Simulation summary

rVV10 gives ordered VTe1.75Se0.25 (P3m1, #156) a magnetic moment of 0.40 μB/atom.
OFR2 gives TiAgSn (F-43m) (on the lattice of ScAgSn) a magnetic moment of 0.30 μB/atom.
PBEsol+SOC gives CoIrF6 (R-3, #148) (at p = 3 GPa) a magnetic moment of 0.42 μB/atom.
PBEsol+SOC predicts that NiCu (Pm-3m, #221) has a magnetic moment of 0.11 μB/atom.
r2SCAN+rVV10 predicts that YCo2GeAs (Fmm2, #42) has a magnetic moment of 0.31 μB/atom.
DFT (r2SCAN) gives L12 Mn3Ge (Pm-3m, #221) a magnetic moment of 2.34 μB/atom. As measured, Mn3Ge (D0_22, I4/mmm) has a saturation moment per atom of 0.23 μB (298 K, composition Mn3.4Ge).
DFT (r2SCAN) gives Ti2Rh2CoNi3 (Fmmm, #69) a magnetic moment of 0.29 μB/atom.
PBEsol+SOC gives TiCo2Pt (P4/mmm, #123) a magnetic moment of 0.44 μB/atom.
SCAN+rVV10 gives MnAl (Pm-3m) (+2% biaxial strain in the (111) plane) a magnetic moment of 1.68 μB/atom.
DFT (PBEsol) predicts that Sr2MnSnO6 (I4/m, #87) (ε_biax = -2.4% in the (001) plane) has a magnetic moment of 0.30 μB/atom.
hybrid DFT (HSE06) predicts that hexagonal FeGe has a magnetic moment of 1.35 μB/atom. When FeGe (cubic B20, P213) is measured, the saturation moment per atom is 0.5 μB.
TM gives MnNi7 (Fm-3m, #225) (ε_biax = -0.75% in the (001) plane) a magnetic moment of 0.99 μB/atom.
hybrid DFT (HSE06) gives GeMoTe3 (R-3, #148) a magnetic moment of 0.60 μB/atom.
DFT (PBEsol) predicts that Au3Mn2 (I4/mmm, #139) (remark: not the ground state) has a magnetic moment of 1.61 μB/atom.
DFT (r2SCAN) gives Hf3VO8 (Immm, #71) a magnetic moment of 0.08 μB/atom.
BLYP predicts that CoMn3Ni4 (P4/mmm, #123) (+1.6% uniaxial deformation along [110]) (remark: not the ground state) has a magnetic moment of 0.98 μB/atom.
hybrid DFT (HSE06) predicts that Ba2CrNbS5O (I4mm, #107) (remark: not the ground state; doubtful: it relaxed to a cell whose proportions differ from the given one's by over 8%) has a magnetic moment of 0.30 μB/atom.
r2SCAN+D3(BJ) predicts that Rh3Cu2In (P4/mmm, #123) (in the unit cell of Rh3Zn2In) has a magnetic moment of 0.29 μB/atom.
PBEsol+SOC predicts that Ca2MnO3 (P-3m1, #164) has a magnetic moment of 0.83 μB/atom.
DFT (r2SCAN) predicts that CrB-type YCo (Cmcm) has a magnetic moment of 0.27 μB/atom. Measurements on YCo (amorphous) find a saturation moment per atom of 0.3 μB (film, 4.2 K).
DFT (r2SCAN) predicts that LaCo2Al (R-3m, #166) has a magnetic moment of 0.78 μB/atom.
HSE12s predicts that PdCoIn2 (Fm-3m, #225) has a magnetic moment of 0.45 μB/atom.
DFT (LDA) predicts that TiV3O6 (R3, #146) has a magnetic moment of 0.36 μB/atom.
TM predicts that FePtCu2 (P4mm, #99) (in the unit cell of FeNiCu2) has a magnetic moment of 0.69 μB/atom.
PBEsol+SOC predicts that PrAuSn (P6_3mc, #186) (in the unit cell of PrAuGe) has a magnetic moment of 0.68 μB/atom.
r2SCAN+rVV10 predicts that MnGa2S4 (P-3m1, #164) (remark: not the ground state) has a magnetic moment of 0.71 μB/atom.
DFT (r2SCAN) predicts that VCrPt4 (Pmmm, #47) (+1.5% uniaxial deformation along [010]) (remark: doubtful) has a magnetic moment of 0.25 μB/atom.
hybrid DFT (HSE06) gives MnPd5P (P4/mmm) (on the lattice of MnNi5P) a magnetic moment of 0.64 μB/atom. In experiments on unstrained MnPd5P (anti-CeCoIn5-type tetragonal, P4/mmm), the saturation moment per atom is 0.5714 μB (powder, 2 K, isothermal magnetization).
DFT (r2SCAN) predicts that CaVSb2 (R3m, #160) has a magnetic moment of 0.45 μB/atom.
DFT (LDA) gives Fe5Ir (Cmmm, #65) a magnetic moment of 2.15 μB/atom.
LDA (VWN) predicts that ScTiFe4 (F-43m, #216) (remark: doubtful) has a magnetic moment of 0.96 μB/atom.
DFT (LDA) predicts that ZrTaFeAl3 (R3m, #160) has a magnetic moment of 0.22 μB/atom.